DFT results

Experimentally, Ag (Fm-3m) at ambient pressure has a volume of 17.06 Å³/atom (diffraction). When elemental silver (Ag) (space group Fm3̄m) (pressure: 5 GPa) is calculated with DFT-r2SCAN, the average volume per atom is 17 Å³/atom.
When the cesium indium niobium oxide CsInNb₂O₇ (space group P4/mmm) is calculated with DFT-PBEsol, the average volume per atom is 15 Å³/atom.
When PtNiCu2Al4 (space group Pmmm) (-2% biaxial strain in the (001) plane) is calculated with DFT-PBE, the average volume per atom is 13 Å³/atom.
When Cl₂NbSb₂Sc (space group P6̄m2) is calculated with PBE+D3(BJ), the average volume per atom is 22 Å³/atom.
We ran DFT-PBEsol on CdS₂Se₂Zn₃ (space group P3m1) and found that its average volume per atom is 22 Å³/atom.
When Tm2Mn2In (space group P4/mbm) is calculated with DFT-PBE, the average volume per atom is 21 Å³/atom.
We ran PET-OMat-S (machine-learned potential) on the magnesium manganese oxide Mg₃MnO₄ (space group C2/m) and found that its average volume per atom is 10 Å³/atom.
Experimentally, In2Te5 (C2/c) has a volume of 35.19 Å³/atom (diffraction). We ran RPBE on diindium pentatelluride (In₂Te₅) (space group I4/m) and found that its average volume per atom is 41 Å³/atom.